Computed values

Ti6VFe2Pt3N3 (C2/m) by DFT (r2SCAN) => formation energy from the elements -1.10 eV per atom
monazite lanthanum orthophosphate, neutral hydrogen interstitial, supercell size: 24 atoms by DFT (PBEsol) => computed largest energy gap near the Fermi level 3.967 eV, computed energy separation between the highest filled and lowest empty states 0.626 eV; vs experimental value: undoped LaPO4 (P21/c): optical gap = 8.0 eV (host exciton creation energy near 10 K)
cadmium metastannate (CdSnO3) (Pnma), bismuth atom occupying a tin lattice site, substitution level 1/8 by DFT (PBEsol) => energy of substitution 2.59 eV
Sc9Ga3O2 (P-3m1), Zn substituting for Ga (site 2 of 2), 1 in 6 by HSE03 => electronic density of states near the Fermi level (within about 0.4 eV) 0.748 states/eV per atom
CaMg4Au2 (P42/mnm), (001) surface, 4.4 Å film by DFT (r2SCAN) => γ_surf 0.90 J m⁻²
Sc5CoGa4 (P4/mmm), (110) surface, 9.1 Å film by DFT (PBEsol) => electronic density of states near the Fermi level (within about 0.2 eV) 0.674 states/eV per atom, DOS spin polarization near EF -0.82 %, maximum atom-resolved spin moment 0.215 μB
Ba4AgZn (P4/mmm) by PET-MAD-S 1.6 (machine-learned potential) => modulus of rigidity (Hill average) 7.95 GPa, Young's modulus (Voigt–Reuss–Hill average) 20.41 GPa, elastic stiffness constant C11 32.08 GPa, elastic stiffness constant C12 5.25 GPa, elastic stiffness constant C13 9.32 GPa, elastic stiffness constant C33 29.75 GPa
ScFeCo2C (P4/mmm) by DFT (PBEsol) => a-axis length 3.759 Å, unit-cell parameter c 3.778 Å
Y2LuScO6 (P21/c), (001) surface, 8.6 Å film by DFT (PBEsol) => CBM depth below vacuum 2.53 eV
CrAl2, thin (001)-oriented layer, ca. 12 Å thick, outermost aluminum exchanged for gallium by DFT (PBEsol) => avg. NN distance rNN 2.653 Å, z_max − z_min of the atomic positions 9.956 Å, nearest-neighbour distance from a substitution site to the rest of the slab 2.716 Å
BaLa2FeS5 (I4/mcm), neutral lanthanum-site vacancy, 36-atom cell, chemical potentials of the pure elements by hybrid DFT (HSE06) (remark: doubtful: it includes the strain energy of another functional's geometry) => defect formation energy 6.56 eV
ordered AgAl0.25Ga0.75Te2 (Cm) by hybrid DFT (HSE06) (remark: doubtful: it includes the strain energy of another functional's geometry) => excess enthalpy over a mechanical mixture of Pmn21 AgAlTe2 and Pmn21 AgGaTe2 0.096 meV atom⁻¹
gallium(III) antimonide (GaSb) (P4_2/mnm), (001)-oriented surface, 4.3 Å slab by vdW-DF2 => CBM depth below vacuum 4.29 eV; vs experimental value: GaSb (zinc blende, F-43m): electron affinity = 4.06 eV
Y4BSeS2 (Cmmm) by hybrid DFT (HSE06) => incompressibility 88 GPa
MgZnGe3O8 (Cm) by DFT (PBEsol) => incompressibility 156 GPa
ScHfRhCo (F-43m), (110) surface, 6.7 Å film by DFT (PBEsol) => magnetic moment per atom 0.00 μ_B/atom